Simulation summary

When YAlO3 (space group Imma) (-0.75% uniaxial strain along [001]) is calculated with DFT (PBEsol) (remark: without LO-TO splitting), the highest zone-center phonon is 765 cm⁻¹. We ran PBEsol+D3 on Al2InN3 (space group P-3m1) (-1% biaxial strain in the (0001) plane) and found that its electron effective mass is 0.36 electron masses. When a freestanding sheet of Hf2SnS3Se3 (-3% biaxial strain in its plane) is calculated with DFT (PBE), the computed smallest direct gap is 0.746 eV. We ran PET-OMAD-S (machine-learned potential) on purple plague (AuAl2) (space group Fm-3m) and found that its bulk modulus is 102 GPa. When NbWCo4 (space group F-43m) is calculated with PET-OMat-S (machine-learned potential), the longitudinal speed of sound in a polycrystal is 5.764 km/s, the transverse speed of sound in a polycrystal is 3.183 km/s and the elastic Debye temperature is 457.0 K. When InScAlN3 (space group P3m1) is calculated with PET-MAD-S 1.6 (machine-learned potential), the elastic constant C44 is 123.1 GPa, the Poisson's ratio (Hill average) is 0.244, the longitudinal speed of sound in a polycrystal is 8.178 km/s, the transverse speed of sound in a polycrystal is 4.759 km/s and the elastic Debye temperature is 713.5 K. We ran LAK on Sn3C2Ge (space group P3m1) (at 2 GPa) and found that its density of states within about 0.2 eV of the Fermi level is 0.227 states/eV per atom. When Ni2Ge (space group P63/mmc) (-2% biaxial strain in the (0001) plane) is calculated with BLYP, the computed band gap is 0.00 eV. When Cd3Se2Te (space group P3m1) (+2% biaxial strain in the (0001) plane) is calculated with r2SCAN meta-GGA, the lattice constant a is 4.526 Å, the lattice constant c is 10.69 Å, the density is 5.455 g/cm³, the mean distance to the nearest neighbour is 2.695 Å, the shortest distance from Cd to its first shell of neighbours is 2.657 Å and the longest distance from Cd to its first shell of neighbours is 2.840 Å. When TaMoCN (space group R3m) is calculated with DFT (PBEsol), the volume is 10.6 Å³ per atom. When In2Hf2O7 (space group C2/m) is calculated with DFT (PBEsol), the computed smallest direct gap is 2.621 eV. When Pb2HfNbO6 (space group P4/mmm) (+1.5% biaxial strain in the (001) plane) is calculated with DFT (PBEsol), the strain normal to the (001) plane is -0.975 %. We ran PET-OMat-S (machine-learned potential) on TaMoCo3Ni3 (space group Pm) (-2.25% biaxial strain in the (001) plane, other dimensions held) and found that its energy relative to the unstrained cell is 21.91 meV/atom and its mean in-plane stress, positive in tension is -13.97 GPa. We ran DFT (PBE) on Ni21B6Sb2 (space group Fm-3m) and found that its largest spin moment on one atom is 0.010 μB. We ran PBE+D3(BJ) on PbSiP2 (space group P3m1) (-1.5% biaxial strain in the (0001) plane) and found that its strain normal to the (0001) plane is 0.302 %. We ran AM05 on auricupride (AuCu3) and found that its density of states within about 0.2 eV of the Fermi level is 0.286 states/eV per atom and its mean Fermi velocity is 8.888 10⁵ m/s. We ran r2SCAN meta-GGA on IrPt (space group Pm-3m) and found that its density of states within about 0.2 eV of the Fermi level is 1.451 states/eV per atom. When rock-salt CsF is calculated with DFT-LDA (remark: without LO-TO splitting), the highest zone-center phonon is 139 cm⁻¹. In the lab, CsF (Fm-3m) shows a highest zone-centre phonon of 127 cm⁻¹ (film, far-infrared transmission). When VTiGe2 (space group P-6m2) is calculated with DFT (PBEsol), the formation energy is -0.35 eV per atom. We ran GFN1-xTB (tight binding) on a freestanding sheet of BN (+0.8% biaxial strain in its plane) (remark: without LO-TO splitting) and found that its highest zone-center phonon is 1207 cm⁻¹. When CdPbSe2 (space group P3m1) is calculated with r2SCAN+SOC (remark: doubtful: it includes the strain energy of another functional's geometry), the formation energy is -0.53 eV per atom. When YPbAsI2 (space group P-6m2) (on the lattice of YPbPI2) is calculated with DFT-LDA, the computed smallest direct gap is 0.753 eV. When Fe2PtPdNi4 (space group Amm2) (-0.5% uniaxial strain along [001]) is calculated with DFT (PBEsol), the volume is 11.9 Å³ per atom. When Pb2Sn4Se3Te3 (space group P2/m) (-3.6% biaxial strain in the (001) plane, other dimensions held) is calculated with DFT (PBEsol), the mean distance to the nearest neighbour is 2.962 Å, the shortest distance from Te to its first shell of neighbours is 3.017 Å and the longest distance from Te to its first shell of neighbours is 3.117 Å. We ran PBE0 on In2SbAs (space group P-4m2) (at 4 GPa) (remark: doubtful: the run may have ended in a false, metastable or unconverged electronic or spin state) and found that its computed band gap is 0.00 eV. In the lab, InAs0.50Sb0.50 (alloy, zinc blende, F-43m) shows a band gap of 0.11 eV (film, 5 K, magneto-infrared transmission). When BaMn2O4 (space group Cmcm) is calculated with PBE+U, the computed gap between filled and empty bands at the mesh's k-points, which can be wider than the band gap (0 if under 0.1 eV) is 0.00 eV. When Ca2BiTaO6 (space group P21/c) is calculated with DFT (PBEsol), the formation energy is -2.55 eV per atom. When Ta6CN2 (space group P312) (-1.6% biaxial strain in the (10-10) plane) is calculated with BLYP, the density of states within about 0.2 eV of the Fermi level is 0.314 states/eV per atom, the energy relative to the unstrained cell is 11.26 meV/atom and the mean in-plane stress, positive in tension is -8.277 GPa. We ran r2SCAN meta-GGA on PtCu3 (space group Pm-3m) and found that its lowest optical phonon at the zone centre (negative if imaginary) is 136.7 cm⁻¹. When ZnGeSe2 (space group P4mm) is calculated with rVV10, the lowest optical phonon at the zone centre (negative if imaginary) is -40.72 cm⁻¹. When Hf3GeO8 (space group P-43m) is calculated with DFT (PBEsol) (remark: without LO-TO splitting), the highest zone-center phonon is 732 cm⁻¹. When HfWSi4 (space group F222) is calculated with DFT (PBEsol), the volume is 14.5 Å³ per atom.